formula; symmetry; case; method; remark; formation energy [eV per atom]; experiment
HfZrCSi; Pmc2₁; -; r²SCAN; -; -0.47; -
HfZrPbSiO₈; I-4m2; -; MACE-MPA-0+D3(BJ) (machine-learned potential); -; -2.71; -
orthorhombic CuS; Cmcm; -; GGA-PBE; -; -0.20; CuS (P63/mmc): formation enthalpy = -53.1 kJ/mol (298 K)
TaNbO5; P1; -; GGA-PBEsol; -; -2.75; -
rutile TiO2; P42/mnm; -; r2SCAN+rVV10; -; -3.38; formation enthalpy = -943.9 kJ/mol (298 K, CODATA review of thermochemical data)
Pt₁₀In₂AsP; Pmmm; -; GGA-PBEsol; -; -0.40; -
In₂Ga₂P₃As; Cm; -; PET-OMat-S (machine-learned potential); -; -0.29; -
Nb₄C₅; I4/m; -; PET-OMAD-S (machine-learned potential); -; -0.08; -
In₂AlBO₆; R32; -; GGA-PBEsol; doubtful: it includes the strain energy of another functional's geometry; -2.05; -
In2Ga3AsN4; P1; -; PET-MAD-S 1.6 (machine-learned potential); -; -0.29; -
Ga₅P₂NAs₂; Pm; -; PET-OMat-S (machine-learned potential); -; -0.25; -
Mo₃SnTe₈; Pm; sheet, layer count 1; MACE-MPA-0 (machine-learned potential); doubtful: it includes the strain energy of another functional's geometry; -0.14; -